Computed values

We ran DFT-PBEsol on AlInAsSb(11-20) surface [No. 156] (13.0 Å film) and found that its calculated minimum direct band gap is 0.780 eV.

We ran PBE0@PBE on a freestanding sheet of BiCdO2Cl [No. 11] (1 layer) and found that its calculated minimum direct band gap is 5.095 eV.

We ran HSE06@PBE on ZrSiN2F2 [Fdd2] and found that its calculated minimum direct band gap is 4.563 eV.

As measured, bulk Cd2CaP2 (P-3m1) has a band gap of 1.58 eV (powder, photoluminescence). When Cd2CaP2(11-20) surface [No. 164] (4.3 Å film) is calculated with PBE0@PBE, the calculated minimum direct band gap is 2.432 eV.

We ran HSE06@PBE on LiBGeO4(100) surface [No. 82] (9.1 Å film) and found that its calculated minimum direct band gap is 5.143 eV.

We ran PBE0@PBE on ZnMgSe2 [No. 160] and found that its calculated minimum direct band gap is 3.345 eV.

We ran GLLB-SC on the (010) surface of SnSiO4 [Cmmm] (6.5 Å film) and found that its calculated minimum direct band gap is 3.794 eV.

When Rb4HCl3(110) surface [No. 123] (9.7 Å film) is calculated with PBE0@PBE, the calculated minimum direct band gap is 4.699 eV.

When Na2ClBr [No. 166] is calculated with HSE06@PBE, the calculated minimum direct band gap is 5.691 eV.

When SnGe2Se3(010) surface [No. 8] (4.0 Å film) is calculated with HSEsol, the calculated minimum direct band gap is 1.972 eV.

When AlGaN2 [No. 160] is calculated with hybrid DFT (HSE06), the calculated minimum direct band gap is 4.009 eV.

When Ga2In3P3As2(11-20) surface [No. 160] (6.1 Å film) is calculated with r2SCAN+D3(BJ), the calculated minimum direct band gap is 0.890 eV.

We ran hybrid DFT (HSE06) on MgCaTe2 [No. 156] and found that its calculated minimum direct band gap is 3.143 eV.

When PdS2(010) surface [No. 61] (5.6 Å film) is calculated with DFT (LDA), the calculated minimum direct band gap is 0.745 eV.

When HgMgSe2(11-20) surface [No. 160] (10.7 Å film) is calculated with HSE06@PBE, the calculated minimum direct band gap is 1.905 eV.

We ran HSE06@PBE on a thin film exposing the (110) face of GaAs (about 8 Å thick, with Sb for the outermost As) and found that its calculated minimum direct band gap is 1.578 eV.

We ran DFT (LDA) on GeSiO4 [No. 65] and found that its calculated minimum direct band gap is 2.965 eV.

When CdMg5O6 [No. 12] is calculated with HSE06@PBE, the calculated minimum direct band gap is 4.617 eV.

Measurements on bulk SnS2 (P-3m1) find a smallest direct gap of 2.88 eV (optical measurement). When a freestanding sheet of 1T-SnS2 (1 layer) is calculated with hybrid DFT (HSE06), the calculated minimum direct band gap is 2.689 eV.

In experiments on bulk Nb2O5 (orthorhombic, Pbam), the band gap is 3.5 eV. When R-Nb2O5(100) surface (6.4 Å film) is calculated with HSE06@PBE, the calculated minimum direct band gap is 4.920 eV.

We ran r2SCAN+D3(BJ) on Al2PSb [No. 160] and found that its calculated minimum direct band gap is 0.926 eV.

Measurements on bulk InN (P63mc) find a band gap of 0.7 eV (300 K, direct). We ran hybrid DFT (HSE06) on the (10-10) surface of wurtzite InN [P63mc] (6.1 Å film) and found that its calculated minimum direct band gap is 1.336 eV.

When bulk GeO2 (rutile, P42/mnm) is measured, the band gap is 4.68 eV (10 K, optical absorption). We ran HSE06@PBE on α-cristobalite GeO2(001) surface (14.4 Å film) and found that its calculated minimum direct band gap is 4.126 eV.

Experimentally, bulk SiO2 (P42/mnm) has an optical gap of 8.75 eV (single crystal, 290 K, optical absorption threshold). We ran PBEsol+D3 on the (0001) surface of α-quartz SiO2 [P3221] (5.5 Å film) and found that its calculated minimum direct band gap is 3.807 eV.